Simulation summary

[GGA-PBE] B20 cobalt monosilicide: bulk modulus = 214 GPa [experimental value: bulk modulus = 207 GPa]
[r²SCAN] Fe (space group Fm-3m) (remark: doubtful): bulk modulus = 315 GPa [experimental value: Fe (Im-3m): bulk modulus = 169.8 GPa (293 K, soft iron)]